First-principles data

Crystal, Space group, measured, Method, Result
Mo2 O11 Ta1 V1, R3m, -, PET-OMat-S+D3(BJ) (machine-learned potential), arithmetic mean of the Voigt and Reuss shear moduli 31.69 GPa; Hill Young's modulus EH 82.16 GPa; C11 151.8 GPa; C12 73.09 GPa; C13 37.73 GPa; C33 69.33 GPa
As2 Ga6 P1 Sb3, P3m1, -, DFT (r2SCAN), arithmetic mean of the Voigt and Reuss shear moduli 38.76 GPa; Hill Young's modulus EH 96.01 GPa; C11 117.3 GPa; C12 37.27 GPa; C13 28.07 GPa; C33 129.5 GPa
CdSnP2 (cadmium tin phosphide), R3m, -, PET-OMAD-S (machine-learned potential), arithmetic mean of the Voigt and Reuss shear moduli 22.47 GPa; Hill Young's modulus EH 59.82 GPa; C11 96.81 GPa; C12 51.82 GPa; C13 34.10 GPa; C33 99.20 GPa
ordered Ge0.5Sn0.5S0.5Se0.5, R3m, -, SevenNet-l3i5 (machine-learned potential), arithmetic mean of the Voigt and Reuss shear moduli 13.77 GPa; Hill Young's modulus EH 36.19 GPa; C11 69.25 GPa; C12 28.06 GPa; C13 27.65 GPa; C33 27.82 GPa
As2 Hf3 P1 Ru3, P-6, -, PET-MAD-S 1.6 (machine-learned potential), arithmetic mean of the Voigt and Reuss shear moduli 85.51 GPa; Hill Young's modulus EH 222.0 GPa; C11 311.2 GPa; C12 116.6 GPa; C13 125.5 GPa; C33 290.5 GPa
3C-gallium(III) phosphide, -, "shear modulus 56 GPa (polycrystal, 298 K), Young's modulus 140 GPa, C11 141.2 GPa (zincblende, single crystal, 300 K, n-type, 1-8e16 cm-3), C12 62 GPa (cubic), C44 70.3 GPa (zincblende, 300 K)", TPSS, arithmetic mean of the Voigt and Reuss shear moduli 52.71 GPa; Hill Young's modulus EH 129.4 GPa; C11 127.8 GPa; C12 55.05 GPa; C44 67.57 GPa
Cu3 Ni3 Sn2, Pmm2, -, SevenNet-0 (machine-learned potential), arithmetic mean of the Voigt and Reuss shear moduli 26.83 GPa; Hill Young's modulus EH 75.69 GPa
cubic titanium monocarbide, -, "shear modulus 192.9 GPa (isotropic average), Young's modulus 430 GPa (rocksalt), C11 500 GPa, C12 113 GPa (cubic, single crystal, 298 K), C44 175 GPa (NaCl structure), Poisson's ratio 0.188 (NaCl type, ceramic, 296 K, hot pressed, porosity below 2%)", GFN1-xTB (tight binding), arithmetic mean of the Voigt and Reuss shear moduli 140.4 GPa; Hill Young's modulus EH 359.6 GPa; C11 463.5 GPa; C12 177.4 GPa; C44 138.7 GPa; Poisson's ratio (Hill) 0.280